DFT results

According to PET-OMat-S+D3(BJ) (machine-learned potential), orthorhombic Al1 In2 N4 Y1 (space group #42) has an energy relative to the I-4 ordering of -10.88 meV atom⁻¹.

According to GGA-PBEsol, monoclinic Sb4 Sr1 Zn4 Zr1 (space group #10) (+1.5% biaxial strain in the (001) plane) has a maximum first-shell bond length around antimony of 3.157 Å.

At the PBE+D3(BJ) level, trigonal Mo1 Se4 Sn1 (space group #164) (at 2 GPa) shows a length of lattice vector a of 3.477 Å, a unit-cell parameter c of 24.28 Å, a ρ of 6.931 g/cc, an average distance from each atom to its closest neighbor of 2.635 Å, a shortest Mo–neighbor distance in the first coordination shell of 2.568 Å and a maximum first-shell bond length around molybdenum of 2.570 Å.

At the r²SCAN level, rhombohedral ordered GaP0.2As0.8 (space group #160) shows an electron effective mass m* of 0.07 m0.

According to GGA-PBEsol, Au2NiSn3 (space group R-3c) has a ΔHf of -0.2 eV per atom.

According to r²SCAN, cubic elemental gallium (Ga) (space group #229) has a V/N of 18 Å3/atom. In experiments on Ga (Cmcm), the volume is 18.68 Å³/atom (257 K, diffraction).

According to MACE-MPA-0+D3(BJ) (machine-learned potential), monoclinic O4 Ti1 V1 (space group #11) has a wavenumber of the lowest-lying optical phonon at the Brillouin zone centre (negative if imaginary) of 21.10 cm⁻¹.

At the rSCAN level, trigonal ordered Ta1.5Nb1.5C2 (space group #156) shows a calculated band gap Eg of 0.0 eV.

At the GGA-PBEsol level, hexagonal titanium monoaluminide (TiAl) (space group #187) (at 8 GPa) shows a length of lattice vector a of 2.777 Å, a unit-cell parameter c of 4.546 Å, a ρ of 4.094 g/cc, an average distance from each atom to its closest neighbor of 2.777 Å, a shortest Ti–neighbor distance in the first coordination shell of 2.777 Å and a maximum first-shell bond length around titanium of 2.782 Å. Measurements on TiAl (P4/mmm) at ambient pressure find a density of 3.91 g/cm³.

At the PBE0 level, trigonal diantimony trioxide (Sb2O3) (space group #164) shows a calculated band gap Eg of 1.7 eV. In experiments on Sb2O3 (senarmontite, Fd-3m), the band gap is 4.2 eV.

At the HSE06@PBE level, rhombohedral In1 O3 P1 (space group #160) (+1.5% uniaxial strain along [11-20], other dimensions held) shows a calculated smallest valence-to-conduction band gap at the same k-point of 1.988 eV.

At the PET-MAD-S 1.6 (machine-learned potential) level, trigonal Ag1 As1 Cl1 In1 (space group #156) (-1% biaxial strain in the (0001) plane) shows a strain energy per atom of 1.352 meV atom⁻¹ and an average in-plane stress (σxx + σyy)/2 (tensile > 0) of -0.779 GPa.

At the PBE+U level, WVO4 (space group P21/c) (no spin) (remark: doubtful: it includes the strain energy of another functional's geometry) shows a relative energy vs. FM start of 1467 meV per V atom.

According to GW (G₀W₀@PBE), LiC (space group Immm) has a calculated band gap Eg of 5.5 eV.

At the GGA-PBE level, trigonal Al1 In1 P1 Sb1 (space group #156) (on the lattice of InGaPSb) shows a calculated band gap Eg of 0.0 eV.

According to GGA-PBE, Heusler AuAgZn2 (remark: without LO-TO splitting) has a highest phonon wavenumber at q = 0 (without LO–TO splitting) of 142 cm⁻¹.

According to GGA-PBE, zinc blende aluminium nitride (+0.8% biaxial strain in the (110) plane) has a wavenumber of the lowest-lying optical phonon at the Brillouin zone centre (negative if imaginary) of 619.6 cm⁻¹, an average ε∞ of 4.644 and a directionally averaged long-wavelength refractive index of 2.155. As measured, unstrained AlN (P63mc) has a refractive index of 2.15 (at 413.3 nm). As measured, unstrained AlN (zinc blende, F-43m) has an electronic permittivity of 4.2.

According to SCAN, trigonal Cs1 In1 Mo2 O8 (space group #164) (remark: doubtful) has an electron effective mass m* of 3.16 m0.

According to PET-OMat-S (machine-learned potential), monoclinic ordered NiGe0.25Si0.75 (space group #6) has a ΔHf of -0.4 eV per atom.

According to GGA-PBE, trigonal Cd1 S4 Se2 Zn5 (space group #156) has an electron effective mass m* of 0.13 m0.

At the PW91 level, Ga4P3As (space group P3m1) (remark: doubtful: it includes the strain energy of another functional's geometry) shows a ΔHf of -0.4 eV per atom.

At the GGA-PBEsol level, trigonal Cd1 Hg1 S1 Te1 (space group #156) (-2% biaxial strain in the (0001) plane) (remark: without LO-TO splitting) shows a highest phonon wavenumber at q = 0 (without LO–TO splitting) of 261 cm⁻¹.

At the PBE+D3(BJ) level, monoclinic Ge1 N4 Si1 Zn2 (space group #7) (remark: doubtful: it includes the strain energy of another functional's geometry) shows a ΔHf of -0.6 eV per atom.

According to PET-OMat-S (machine-learned potential), rock salt indium(III) antimonide (space group #225) has an isotropic shear modulus μ (Hill approximation) of 11.00 GPa, a Young's modulus (Voigt–Reuss–Hill average) of 30.49 GPa, a C11 of 99.75 GPa, a C12 of 16.66 GPa, a C44 of 2.45 GPa and a ν_VRH of 0.385. Measurements on InSb (F-43m) find a shear modulus of 22.1 GPa (isotropic average of measured elastic constants) and a Poisson's ratio of 0.298 (isotropic average of measured elastic constants). Measurements on InSb (zincblende, F-43m) find a Young's modulus of 61.9 GPa (isotropic polycrystal average).